First-principles data

Calculations on Zr2CdN (space group No. 63) (keeping the Zr2ZnN lattice) with r2SCAN yield an avg. NN distance rNN of 2.335 Å and an average distance from the Cd site to its 2 nearest neighbors of 2.666 Å.
Calculations on C8H9NSe (space group No. 2) (under 0.5 GPa pressure) with HSE06+D3(BJ) yield a calculated band gap of 2.98 eV.
Calculations on LaRu2FeO6 (space group R3) (+1.2% biaxial strain in the (0001) plane) with r2SCAN yield a net magnetic moment μ of 0.70 μ_B/atom.
With PBEsol+DMFT, we obtain for CsRb2RhO4 (space group I-4m2) a max. long-lived d moment (PM state) of 0.698 μ_B and a largest instantaneous d-shell magnetic moment of 1.525 μ_B.
Calculations on C2H5F6N2Bi (space group No. 14) with r²SCAN+D4 yield a heat of formation of -1.08 eV per atom.
With PBE0, we obtain for CsKNa2Mg4Bi4 (space group I4mm) a calculated band gap of 1.22 eV.
Calculations on Hf3Ti2Se9Te (space group No. 156) (under 4.5 GPa pressure) with rev-vdW-DF2 yield a relative change in volume ΔV/V0 of -9.968 %.
With LDA, we obtain for In2Al4PSb5 (space group No. 156) a calculated band gap of 0.00 eV.
Calculations on sodium uranate(V) (space group No. 221) with PBEsol yield a heat of formation of -2.76 eV per atom. Experimentally, NaUO3 (Pnma) has a formation enthalpy of -3.099 eV per atom (give or take 0.021, at 298 K, by solution calorimetry).
Calculations on YAgAl (space group No. 12) with PET-OMat-S (machine-learned potential) yield a heat of formation of -0.43 eV per atom.
With TM, we obtain for ZrMnGaC (space group No. 187) a net magnetic moment μ of 0.35 μ_B/atom.
Calculations on WSe2 (space group P-6m2) (+3% biaxial strain in the (0001) plane) with HSE06+D3 yield a cell volume per atom of 21.9 Å3/atom. Experiment gives unstrained WSe2 (P63/mmc) a volume of 20.26 Å³/atom (diffraction).
Calculations on Rb3TcO4 (space group No. 121) (under uniaxial strain of +2% in the [100] direction, other dimensions fixed) with mBJ yield a calculated smallest direct gap of 1.775 eV.
With PET-OMat-S (machine-learned potential), we obtain for TiMo4Ge3 (space group No. 139) a heat of formation of 0.01 eV per atom.
With r2SCAN, we obtain for Ta6CrMo5 (space group No. 71) an a of 4.518 Å, a cell length b of 6.391 Å, a unit-cell edge length c of 13.57 Å, a density of 13.71 g/cc, an avg. NN distance rNN of 2.750 Å and a minimum first-shell distance around Cr of 2.744 Å.
With WC, we obtain for Mo2ZrTiSi4 (space group No. 6) a D(E) averaged from about 0.2 eV below to about 0.2 eV above EF of 0.727 states/eV per atom.
Calculations on Ag2Cu7 (space group P-31m) with PBEsol (remark: without LO-TO splitting) yield a highest optical phonon frequency at Γ of 236 1/cm.
Calculations on Np2Rh2Al (space group No. 127) with PET-OMat-S (machine-learned potential) (remark: without LO-TO splitting) yield a highest optical phonon frequency at Γ of 238 1/cm.
Calculations on CaPdPO6 (space group No. 149) (-2.4% biaxial strain parallel to (0001)) with PBEsol yield a strain energy Es of 14.64 meV atom⁻¹ and a mean in-plane normal stress in the tension-positive convention of -8.736 GPa.
With r2SCAN, we obtain for Sr2Rh2GeSi (space group No. 99) (-3% biaxial strain parallel to (001)) a cell volume per atom of 24.5 Å3/atom.
Calculations on In2Zn2O5 (space group No. 164) (keeping the Sc2Zn2O5 lattice) with rev-vdW-DF2 yield an avg. NN distance rNN of 2.117 Å and an average distance from the In site to its 3 nearest neighbors of 2.044 Å.
Calculations on Ti3CrSe8 (space group No. 164) with PBEsol+DMFT yield a calculated band gap of 0.00 eV.
With N12, we obtain for ScAlSi2 (space group No. 164) a D(E) averaged from about 0.2 eV below to about 0.2 eV above EF of 0.253 states/eV per atom.
Calculations on InCoI3 (space group No. 12) with r²SCAN+rVV10 yield a density of 4.900 g/cc, an avg. NN distance rNN of 2.712 Å, an a of 13.01 Å, a cell length b of 10.36 Å, a unit-cell edge length c of 5.579 Å and a lattice angle β of the conventional cell of 90.94 degrees.
With r²SCAN+SOC, we obtain for PrTiGe (space group No. 129) (+0.8% biaxial strain parallel to (100)) a max. atomic spin moment ms of 2.147 μ_B and a maximum absolute site-resolved orbital moment m_orb of 0.428 μ_B.
With PBEsol, we obtain for CoPtCu2Al4 (space group No. 99) a lowest zone-center optical phonon frequency (negative if imaginary) of 66.47 1/cm.
Calculations on Ti3Nb3Ge4 (space group No. 38) with PBEsol yield a calculated band gap of 0.00 eV.
With r²SCAN+D4, we obtain for Hg4Se3S (space group No. 9) a calculated band gap of 1.39 eV.
With PBEsol, we obtain for Ba2AuO2F (space group R-3m) a calculated smallest direct gap of 2.223 eV.
With rVV10, we obtain for Pd2ScTe3 (space group P-3m1) (remark: doubtful: it includes the strain energy of another functional's geometry) a heat of formation of -0.44 eV per atom.
With PET-OMat-S (machine-learned potential), we obtain for Cr4Mo3 (space group No. 12) (+2.25% biaxial strain parallel to (001)) a cell volume per atom of 13.9 Å3/atom.
Calculations on orthorhombic chromium(II) iodide with r²SCAN+D3(BJ) yield a net magnetic moment μ of 1.33 μ_B/atom.